HSE06 gives BaTa2As2O11 (R-3m) (remark: without LO-TO splitting) an ω<sub>max</sub>(Γ) of 1083 cm^-1.
SevenNet-0 (machine-learned potential) gives Zr<sub>2</sub>GaN (R-3m) (remark: without LO-TO splitting) an ω<sub>max</sub>(Γ) of 455 cm^-1.
r2SCAN gives Ca<sub>2</sub>NI (P6<sub>3</sub>/mmc) ((10-10)-plane biaxial strain: +3%, cell clamped out of plane) (remark: without LO-TO splitting) an ω<sub>max</sub>(Γ) of 449 cm^-1.
optPBE-vdW predicts that BiSbSSe<sub>2</sub> (P3m1) (in the InSbSSe<sub>2</sub> lattice) (remark: without LO-TO splitting) has an ω<sub>max</sub>(Γ) of 226 cm^-1.
PET-OMat-S (machine-learned potential) predicts that Pt<sub>2</sub>NiCuAl<sub>2</sub> (R3m) (+2.25% [1-100]/[11-20] shear strain) (remark: without LO-TO splitting) has an ω<sub>max</sub>(Γ) of 315 cm^-1.
r2SCAN predicts that ordered Cd<sub>0.5</sub>Hg<sub>0.5</sub>Se (Cm) (-0.75% equibiaxial strain in (001)) (remark: without LO-TO splitting) has an ω<sub>max</sub>(Γ) of 183 cm^-1.
PBEsol predicts that RbBC (P6<sub>3</sub>/mmc) (remark: without LO-TO splitting) has an ω<sub>max</sub>(Γ) of 786 cm^-1.
HSE06 gives Cd<sub>2</sub>BeS<sub>2</sub>Te (I-4m2) (remark: without LO-TO splitting) an ω<sub>max</sub>(Γ) of 484 cm^-1.
When unstrained InSb (zinc blende, F-43m) is measured, the highest zone-centre phonon is 180 cm⁻¹ (Raman spectroscopy). r2SCAN predicts that wurtzite indium antimonide (P6<sub>3</sub>mc) (+0.75% uniaxial strain parallel to [0001]) (remark: without LO-TO splitting) has an ω<sub>max</sub>(Γ) of 175 cm^-1.
MACE-MPA-0 (machine-learned potential) predicts that Ti2Ag2C (R-3m) (remark: without LO-TO splitting) has an ω<sub>max</sub>(Γ) of 517 cm^-1.
r2SCAN gives MgHg<sub>6</sub>Te<sub>7</sub> (R3m) (under uniaxial strain of +1.6% in the [0001] direction, other dimensions fixed) (remark: without LO-TO splitting) an ω<sub>max</sub>(Γ) of 248 cm^-1.
r2SCAN predicts that GaAl3As3P (R3m) (remark: without LO-TO splitting) has an ω<sub>max</sub>(Γ) of 404 cm^-1.